Simulation summary

SrBiSe2F, 2D sheet by LAK => formation energy -1.91 eV atom⁻¹
HfMoCN [Pm], +1.5% biaxial strain in the (001) plane by DFT-PBE => electronic density of states near the Fermi level (within about 0.4 eV) 0.352 states/eV per atom
Rb2Ge2Br3I3 [Cm] by PET-OMat-S (machine-learned potential) => cell volume per atom 43.6 Å^3/atom
MnN [P63mc] by AM05 => magnetization M 0.61 μB per atom
AlNbRu6 [P4/mmm] by DFT-r2SCAN => cell volume per atom 14.1 Å^3/atom
TaNbAs2O10 [Pm], on the lattice of TaNbV2O10 by mBJ (remark: doubtful) => mh* (harmonic average over directions) 2.646 m_e
LiVO2 [R-3m], ε = -3% along [0001], all other strain components zero by revPBE => electronic density of states near the Fermi level (within about 0.2 eV) 0.514 states/eV per atom, mean magnitude of the group velocity on the Fermi surface 2.877 10⁵ m/s
CuAu-I-type GaAs0.5Sb0.5 by r2SCAN+D3(BJ) => formation energy -0.29 eV atom⁻¹
Ti2ZrSnO8 [I-4], -2.4% axial strain in the [001] direction by rigid-ion Morse (force field) => total energy per atom referenced to zero strain 4.126 meV atom⁻¹, uniaxial stress (+ tensile, − compressive) -5.269 GPa
tetragonal PTO [P4mm], external pressure of 8 GPa by DFT-HSE06 => calculated Eg^dir 3.132 eV
ordered In0.5Ga0.5Sb [P3m1] by vdW-DF => cell volume per atom 35.7 Å^3/atom
Fe2CoPd [P4/mmm] by DFT-PBEsol => density 9.506 g/cm³, mean nearest-neighbour (NN) spacing 2.507 angstrom, lattice constant a 2.708 angstrom, c 19.80 angstrom, mean distance between the palladium site and the 12 closest atoms 2.667 angstrom
1T-hafnium diselenide [P-3m1], under biaxial strain of +1% in the (0001) plane by DFT (LDA) (remark: doubtful: the gap is so narrow that the bands may be crossed or inverted) => calculated band gap 0.11 eV; vs experimental value: unstrained HfSe2 (CdI2 type, P-3m1): band gap 1.13 eV (indirect, optical absorption)
ordered Mg0.5Cd0.25Zn0.25Te [Cm] by PET-OMAD-S (machine-learned potential) => cell volume per atom 32.2 Å^3/atom
TiSeTe, sheet by DFT-PBEsol => electronic density of states near the Fermi level (within about 0.2 eV) 0.427 states/eV per atom
L12 TaIr3 [Pm-3m] by optB88-vdW => cell volume per atom 15.2 Å^3/atom; vs experimental value: volume 14.67 Å³/atom (diffraction)
Ba3HfSn2S9 [Cmmm] by DFT (LDA) (remark: doubtful: it includes the strain energy of another functional's geometry) => formation energy -1.37 eV atom⁻¹
ordered MnSe0.5Te0.5 [P2/m] by DFT-r2SCAN => cell volume per atom 22.5 Å^3/atom
Co2PtPd [Cmmm] by EAM (force field) (remark: without LO-TO splitting) => highest-frequency Γ mode without LO–TO splitting 270 cm-1
CoPd3 [P6_3/mmc], external pressure of 4 GPa by DFT-r2SCAN => calculated band gap 0.00 eV
CoNiGe2Si2 [R-3m] by RPBE => cell volume per atom 14.7 Å^3/atom
InB3Sb4 [Pmm2] by PET-OMAD-S (machine-learned potential) => G_VRH 47.21 GPa, isotropic Young's modulus in the Voigt–Reuss–Hill (VRH) scheme 118.4 GPa, Hill-averaged Poisson ratio 0.254, HV (empirical estimate) 7.129 GPa, isotropic aggregate VP 4.785 km s⁻¹, vt (polycrystal) 2.750 km s⁻¹
ordered LiAlSi0.5Ge1.5O6 [P1] by RPBE => calculated band gap 3.76 eV
Rb4AgCl5 [Immm] by PET-OMat-S (machine-learned potential) (remark: without LO-TO splitting) => highest-frequency Γ mode without LO–TO splitting 166 cm-1